Q: What does DFT-PBEsol give for trirutile Ta₂CoO₆?
A: The V/N is 11.3 Å³/atom.
Measurements on it find a volume of 11.43 Å³/atom (diffraction).

Q: What does PET-OMAD-S (machine-learned potential) give for α-ZrSi (space group Pnma, orthorhombic)?
A: The V/N is 17.3 Å³/atom.
As measured, it has a volume of 17.41 Å³/atom (diffraction).

Task: estimate the PET-MAD-S 1.6 (machine-learned potential) result for cubic MoIr₃ intermetallic (space group Pm3̄m, cubic).
Answer: V/N 14.5 Å³/atom
In experiments on MoIr3 (P63/mmc), the volume is 14.29 Å³/atom (diffraction).

Q: What does LAK give for trigonal ordered Sn₀.₅Si₀.₅Pb (space group P3m1, trigonal)?
A: The V/N is 36.9 Å³/atom.

Q: What does PET-OMat-S (machine-learned potential) give for HfSi2N4 (space group P21/m)?
A: The V/N is 12.5 Å³/atom.

Q: What does PET-MAD-S 1.6+D3(BJ) (machine-learned potential) give for Al2PSb (space group R3m)?
A: The V/N is 24.4 Å³/atom.

Task: estimate the PW91 result for tetragonal Si₂GeC (space group P4̄m2, tetragonal).
Answer: V/N 15.3 Å³/atom

Q: What does MACE-MPA-0 (machine-learned potential) give for CdAlInO4 (space group Imma)?
A: The V/N is 12.5 Å³/atom.

Task: estimate the PET-OMat-S (machine-learned potential) result for brookite TiO₂ (space group Pbca, orthorhombic).
Answer: V/N 11.0 Å³/atom
Measurements on it find a volume of 10.72 Å³/atom (diffraction).

Task: estimate the SevenNet-l3i5 (machine-learned potential) result for monoclinic Hf₅MnAs₄ (hafnium manganese arsenide) (space group C2/m, monoclinic).
Answer: V/N 18.3 Å³/atom

Q: What does DFT-PBEsol give for MoW2O9 (space group P-3m1)?
A: The V/N is 13.7 Å³/atom.

Task: estimate the GFN1-xTB (tight binding) result for orthorhombic ordered In₀.₆Al₀.₄P (space group Imm2, orthorhombic).
Answer: V/N 24.1 Å³/atom

Task: estimate the PBE+D3(BJ) result for α-GaTe.
Answer: V/N 29.5 Å³/atom
Measurements on it find a volume of 29.94 Å³/atom (diffraction).

Task: estimate the DFT-PBEsol result for orthorhombic Mg₃PAs (space group Cmme, orthorhombic).
Answer: V/N 22.4 Å³/atom

Task: estimate the DFT-PBEsol result for T2-phase NbNaO₃.
Answer: V/N 11.9 Å³/atom
Experiment gives NbNaO3 (Pbcm) a volume of 11.88 Å³/atom (diffraction).

Q: What does MACE-MPA-0 (machine-learned potential) give for orthorhombic W₃GeSi₅ (space group Fmm2, orthorhombic)?
A: The V/N is 13.8 Å³/atom.

Task: estimate the DFT-PBEsol result for Ga2Ta3 (space group P4/mbm).
Answer: V/N 16.2 Å³/atom

Task: estimate the DFT-PBE result for rhombohedral NaTaO₃ (sodium tantalum oxide) (space group R3c, rhombohedral).
Answer: V/N 12.2 Å³/atom
Measurements on NaTaO3 (Pnma) find a volume of 12.54 Å³/atom (diffraction).

Task: estimate the DFT-PBEsol result for orthorhombic Pd₄Ni₂Ge₃ (palladium nickel germanide) (space group Amm2, orthorhombic).
Answer: V/N 13.7 Å³/atom

Q: What does PET-OMat-S (machine-learned potential) give for rhombohedral CuPdSiGe₃ (space group R3m, rhombohedral)?
A: The V/N is 17.4 Å³/atom.

Q: What does DFT-PBEsol give for zinc-blende InP (space group F4̄3m, cubic)?
A: The V/N is 25.4 Å³/atom.
When it is measured, the volume is 25.41 Å³/atom (diffraction).

Q: What does DFT (LDA) give for 2H-TaS₂?
A: The V/N is 18.3 Å³/atom.
Experimentally, it has a volume of 19.18 Å³/atom (diffraction).

Task: estimate the DFT-r2SCAN result for Nb (space group Im-3m).
Answer: V/N 18.0 Å³/atom
Experimentally, it has a volume of 18.07 Å³/atom (diffraction).

Q: What does DFT-PBE give for trigonal Y₃Lu₂AlO₉ (yttrium lutetium aluminum oxide) (space group P31m, trigonal)?
A: The V/N is 13.2 Å³/atom.

Task: estimate the DFT-PBEsol result for orthorhombic Fe₃Co₄In intermetallic (space group Pmmm, orthorhombic).
Answer: V/N 11.9 Å³/atom

Q: What does MACE-MPA-0 (machine-learned potential) give for tetragonal CrNbO₄ (chromium niobium oxide) (space group I4₁md, tetragonal)?
A: The V/N is 11.4 Å³/atom.

Q: What does DFT-PBE give for monoclinic ordered Ge₀.₂₅Si₀.₇₅ (space group C2/m, monoclinic)?
A: The V/N is 21.3 Å³/atom.

Task: estimate the revPBE result for osbornite (TiN).
Answer: V/N 9.8 Å³/atom
Experiment gives TiN (Fm-3m) a volume of 9.51 Å³/atom (diffraction).

Task: estimate the PET-MAD-S 1.6 (machine-learned potential) result for Al5PAs4 (space group Imm2).
Answer: V/N 22.4 Å³/atom

Task: estimate the PET-OMat-S+D3(BJ) (machine-learned potential) result for cubic RbCl (rubidium chloride) (space group Pm3̄m, cubic).
Answer: V/N 30.3 Å³/atom
In experiments on RbCl (Fm-3m), the volume is 35.60 Å³/atom (diffraction).

Task: estimate the PBE+D3(BJ) result for tetragonal CuSe (copper selenide) (space group P4/nmm, tetragonal).
Answer: V/N 17.9 Å³/atom
When CuSe (P63/mmc) is measured, the volume is 19.31 Å³/atom (diffraction).

Task: estimate the PET-OMAD-S (machine-learned potential) result for vacancy-ordered double perovskite SnCs₂I₆.
Answer: V/N 42.6 Å³/atom
Experimentally, SnCs2I6 (Fm-3m) has a volume of 43.67 Å³/atom (293 K, diffraction).